Computed values

crystal, space group, system, method, remark, result, experimental value
Zn3MgO4, "P3m1, trigonal", (0001) in-plane biaxial strain of +1%, PBE, -, V/N 12.5 A^3/atom, -
lead hafnate, "I4/m, tetragonal", (001) in-plane biaxial strain of +1%, PBEsol, -, theoretical bandgap 2.29 eV, "unstrained PbHfO3 (perovskite, Pbam): band gap 3.4 eV (optical measurement)"
ScBa2TaO6, Pmm2, -, r2SCAN+rVV10, doubtful, hole effective mass (harmonic mean over directions) 1.673 m_0, -
hafnium oxide, "P4_2/nmc, tetragonal", (001) in-plane biaxial strain of +2.25%, SCAN, -, theoretical lowest direct band-gap energy E_dir 4.767 eV, unstrained HfO2 (phase not stated): smallest direct gap 5.9 eV
4H-copper, "P6_3/mmc, hexagonal", -, EAM (force field), -, lowest zone-centre optic mode frequency (negative when imaginary) 67.24 cm⁻¹, -
PbCdS2, R3m, -, PET-OMat-S (machine-learned potential), -, V/N 30.8 A^3/atom, -
Pd3Co, C2/c, -, PBEsol, -, theoretical bandgap 0.00 eV, -
NbZrF6, "Fm-3m, cubic", (001) in-plane biaxial strain of -3%, PBE, -, average DOS within approximately ±0.2 eV of the Fermi level 0.952 states/eV per atom; strain energy per atom 30.22 meV/atom; mean biaxial stress (tension positive) -9.776 GPa, -
4H-silicon carbide, -, "-1.5% equibiaxial strain in (10-10), other strain components zero", GFN1-xTB (tight binding), -, hole effective mass (harmonic mean over directions) 1.060 m_0; strain energy per atom 8.347 meV/atom; mean biaxial stress (tension positive) -8.137 GPa, "unstrained SiC (4H, P63mc): hole mass 1 m_e (density-of-states)"
AlGaP2, "R3m, rhombohedral", -, PBEsol, -, lowest zone-centre optic mode frequency (negative when imaginary) 89.30 cm⁻¹; average high-frequency dielectric constant 9.456; zero-frequency electronic refractive index (directional average) 3.075, -
Zr2S3Se, -, "isolated sheet, biaxially strained in plane by +1.6%", GFN1-xTB (tight binding), doubtful, hole effective mass (harmonic mean over directions) 3.848 m_0, -
AlVC2, P3m1, "+2% uniaxial strain along [0001], other dimensions held", PBEsol, -, "largest atomic spin magnetic moment 0.207 μ_B; strain energy per atom 3.543 meV/atom; σ (uniaxial, tension positive) 5.432 GPa", -
chalcopyrite MgSiP2, I-42d, -0.8% uniaxial strain along [001], PBE, -, "hole effective mass (harmonic mean over directions) 0.342 m_0; strain energy per atom 0.173 meV/atom; σ (uniaxial, tension positive) -0.295 GPa", -
SnSiO4, "P2_1/c, monoclinic", (001) in-plane biaxial strain of -1.2%, r²SCAN, -, lattice parameter a 5.205 Å; unit cell dimension b 4.483 Å; cell length c 5.306 Å; D_calc 6.058 g/cc; average nearest-neighbor distance ⟨d_NN⟩ 1.814 Å; shortest O–neighbor distance in the first coordination shell 1.727 Å, -
PdPt2Fe9, "P4/mmm, tetragonal", (100) in-plane biaxial strain of +1.5%, PBE, -, net magnetic moment μ 2.14 μ_B/atom, -
NbTaB2, "R-3m, rhombohedral", -, PBE, -, formation enthalpy -0.64 eV/atom, -
ZnPbCs2Br6, "P4/mmm, tetragonal", -, PBEsol, -, conduction-band effective mass 0.35 m_0, -
Sn3Si5, "P-43m, cubic", -, PBEsol, -, lattice parameter a 5.849 Å; D_calc 4.122 g/cc; average nearest-neighbor distance ⟨d_NN⟩ 2.468 Å; shortest Si–neighbor distance in the first coordination shell 2.400 Å; longest Si–X distance (X = first-shell neighbor) 2.580 Å, -
orthorhombic perovskite calcium manganite, -, ferromagnetic (001) planes stacked antiferromagnetically, r²SCAN, -, D_calc 4.606 g/cc; average nearest-neighbor distance ⟨d_NN⟩ 1.980 Å, -
Pb2Ge3Si7, Cm, -, SevenNet-l3i5 (machine-learned potential), -, polycrystalline shear modulus in the Voigt-Reuss-Hill approximation 19.68 GPa; Hill Young's modulus E_H 52.87 GPa; Poisson's ratio (Voigt–Reuss–Hill average) 0.344; polycrystalline P-wave velocity 4.152 km s⁻¹; transverse sound velocity v_t of the polycrystalline aggregate 2.027 km s⁻¹; elastic Debye temperature θ_D 235.2 K, -
CSi2O6, "C2, monoclinic", -, MACE-MPA-0 (machine-learned potential), -, bulk modulus B_0 90 GPa, -
HfOF2, P4/mmm, at 3 GPa, rSCAN, -, theoretical lowest direct band-gap energy E_dir 3.790 eV, -
GeSiCSn, P3m1, -, MS2, doubtful: it includes the strain energy of another functional's geometry, formation enthalpy 0.40 eV/atom, -
selenospinel Rh2CuSe4, -, -, CHGNet 0.3.0 (machine-learned potential), -, V/N 20.1 A^3/atom, -